CoRh3O6 (R3) by r²SCAN -> bulk modulus 257 GPa
Pb₂ReO₄ (Pbam, #55) by r²SCAN -> bulk modulus 68 GPa
CaMgMnN₂ (P3̄m1, #164) by r²SCAN -> bulk modulus 113 GPa
Na₂MgMoO₄ (Pmn2₁, #31) by r2SCAN+U -> bulk modulus 87 GPa
Mn₂Ni₃Ga (Cmmm, #65) by r²SCAN -> bulk modulus 160 GPa
Co3Ni (I4/mmm) by r²SCAN -> bulk modulus 217 GPa
La₂Th₃ (R3̄m, #166) by r2SCAN+rVV10 -> bulk modulus 40 GPa
CrCoRuSi (F4̄3m, #216) by r²SCAN -> bulk modulus 250 GPa
TaNbOs8 (Pm) by r²SCAN -> bulk modulus 361 GPa
K2TiO3 (Cmcm) by r2SCAN+rVV10 -> bulk modulus 65 GPa
VAsO₄ (Pnma, #62) by r2SCAN+U -> bulk modulus 98 GPa
beta′-As2Te3 (P21/m) by r2SCAN+D4 -> bulk modulus 24 GPa [experiment: As2Te3 (C2/m): bulk modulus = 24 GPa (powder, high-pressure X-ray diffraction)]
Fe2ZnAl3 (I4122) by r²SCAN -> bulk modulus 99 GPa
Nb₂Fe₃Zn (P6₃/mmc, #194) by r²SCAN -> bulk modulus 167 GPa
Y3NTe3 (Imm2) by r2SCAN+rVV10 -> bulk modulus 50 GPa
K₃DyF₆ (P3̄1m, #162) by r²SCAN -> bulk modulus 17 GPa
V₅Al₂C₃ (R3̄m, #166) by r²SCAN -> bulk modulus 200 GPa
VRh₂Ir (P4/mmm, #123) by r²SCAN -> bulk modulus 303 GPa
MnCo (P4/nmm) by r²SCAN -> bulk modulus 132 GPa
Mn₃Al₂ (R3, #146) by r²SCAN -> bulk modulus 79 GPa
CuNOF₄ (Cc, #9) by r2SCAN+U -> bulk modulus 41 GPa
Mg3Be4As4Se (R-3m) by r2SCAN+rVV10 -> bulk modulus 80 GPa
Ti₂NbSb (P4₂/mmc, #131) by r²SCAN -> bulk modulus 138 GPa
VF₄ (P2₁/c, #14) by r²SCAN -> bulk modulus 20 GPa
AgF2 (Cmce) by r²SCAN -> bulk modulus 53 GPa
Nb2BN (Cmcm) by r²SCAN -> bulk modulus 299 GPa
HfNbMn₃Al (P6₃mc, #186) by r²SCAN -> bulk modulus 97 GPa
TaOsIr (Cmcm, #63) by r²SCAN -> bulk modulus 329 GPa
HfVPd₆ (Fm3̄m, #225) by r²SCAN -> bulk modulus 184 GPa
Hf2Mn4CuGa2C3 (Cmcm) by r²SCAN -> bulk modulus 121 GPa
V₅GaSb₂ (I4/mcm, #140) by r²SCAN -> bulk modulus 105 GPa
LiLa₃HfTiO₉ (P1, #1) by r²SCAN -> bulk modulus 115 GPa